DFT results

crystal & symmetry & system & functional & remark & average volume per atom [Å^3/atom] & experimental value \\
\hline
rubidium zinc arsenide (RbZn₄As₃) & P4/mmm & +1% biaxial strain in the (001) plane & r²SCAN & - & 22.6 & unstrained RbZn4As3 (P4/mmm): volume = 22.52 Å³/atom (200 K, diffraction) \\
intermetallic Sc₂HfIn & P4/mmm & - & HSE12s & - & 23.1 & - \\
intermetallic MnCo₄MgAl₂ & Pmmm & - & GGA-PBEsol & - & 11.6 & - \\
tin zinc oxide (SnZnO₂) & P2₁/m & - & r2SCAN+D3(BJ) & - & 14.7 & - \\
chromium tantalum niobium carbide (Cr₂TaNbC₄) & P2/m & - & GGA-PBEsol & - & 9.7 & - \\
Hf3Zr2In3 & Immm & - & HSE03 & - & 22.0 & - \\
Ga₃Al₃As₂Sb₄ & P3m1 & -1.6% biaxial strain in the (10-10) plane & PET-OMat-S+D3(BJ) (machine-learned potential) & - & 26.5 & - \\
Hf₃Ti₂Se₉Te & P3m1 & at 4.5 GPa & rev-vdW-DF2 & - & 21.8 & - \\
LiMn3C & Pm-3m & - & MS-PBEl & doubtful & 11.8 & - \\
Ca₃SiO & Imma & - & GGA-PBEsol & - & 20.3 & Ca3SiO (Pnma): volume = 20.98 Å³/atom (diffraction) \\
intermetallic WAl₂ & P6₄22 & at 4 GPa & r²SCAN & - & 14.8 & - \\
intermetallic Fe₂Co₂Al & R-3m & - & r²SCAN & - & 11.6 & - \\